Simulation summary

C40 niobium disilicide by DFT (r2SCAN) → mean atomic volume 14.6 Å³/atom [experiment: volume = 14.60 Å³/atom (diffraction)]
Ni2Te (P63/mmc, hexagonal) by SOGGA → mean atomic volume 14.9 Å³/atom
Au2CS3 (P21/m, monoclinic) by r2SCAN+D3(BJ) → mean atomic volume 20.5 Å³/atom
RhLuH6 (R-3m, rhombohedral) by DFT (r2SCAN) → mean atomic volume 7.9 Å³/atom
CdCa4SrSe6 (C2/m, monoclinic), -1.2% (010) biaxial strain by PET-OMat-S (machine-learned potential) → mean atomic volume 26.5 Å³/atom
Ni3InSn2 (Cmmm) by DFT (r2SCAN) → mean atomic volume 17.0 Å³/atom
AuLu2O2 (I4/mmm, tetragonal) by DFT (PBEsol) → mean atomic volume 16.2 Å³/atom
NiPtFe (I4mm, tetragonal) by DFT (PBEsol) → mean atomic volume 12.4 Å³/atom
Mg2BN2I (C2/c, monoclinic) by MACE-MPA-0 (machine-learned potential) → mean atomic volume 17.2 Å³/atom
inverse Heusler GaFeMn2 (F-43m, cubic), -1% (001) biaxial strain by DFT (PBEsol) (remark: doubtful) → mean atomic volume 11.3 Å³/atom
Ti2GeAsTe2 (P-4m2, tetragonal) by rVV10 → mean atomic volume 22.4 Å³/atom
cobalt monoboride (Pnma, orthorhombic), -3% (010) biaxial strain by DFT (PBEsol) → mean atomic volume 7.3 Å³/atom [experiment: unstrained CoB (Pnma): volume = 7.86 Å³/atom (diffraction)]
BiSbSTe2 (Cm, monoclinic) by rVV10 → mean atomic volume 32.0 Å³/atom
Ni2Ti (Cmcm, orthorhombic) by DFT (r2SCAN) → mean atomic volume 12.1 Å³/atom
GaAlAsSb (P3m1), -1.2% biaxial strain in the (0001) plane by r2SCAN+D4 → mean atomic volume 25.1 Å³/atom
ordered K0.5Na0.5CaFBr2 (Amm2, orthorhombic) by DFT (LDA) → mean atomic volume 25.5 Å³/atom
Ca3BN3 (P4/mmm, tetragonal) by PET-MAD-S 1.6 (machine-learned potential) → mean atomic volume 14.6 Å³/atom [experiment: volume = 14.78 Å³/atom (diffraction)]
ordered In0.25Al0.75P0.5As0.5 (R3m, rhombohedral) by GFN1-xTB (tight binding) → mean atomic volume 22.7 Å³/atom
Ca4Sr2Te5Se (C2/m, monoclinic) by MS0 → mean atomic volume 33.6 Å³/atom
Na7TaO6 (R3) by OFR2 → mean atomic volume 12.9 Å³/atom
AlSiCN (P3m1, trigonal), uniaxially strained by -1.6% along [11-20] by DFT (LDA) → mean atomic volume 10.1 Å³/atom
RbMg4Sb3 (P4/mmm), at 2 GPa by hybrid DFT (HSE06) → mean atomic volume 29.1 Å³/atom
LiTa2 (P21/m, monoclinic), at 5 GPa by CHGNet 0.3.0 (machine-learned potential) (remark: doubtful: it relaxed to a cell whose proportions differ from the given one's by over 8%) → mean atomic volume 16.8 Å³/atom
CdAg2GeS2Te2 (C2, monoclinic) by hybrid DFT (HSE06) → mean atomic volume 27.4 Å³/atom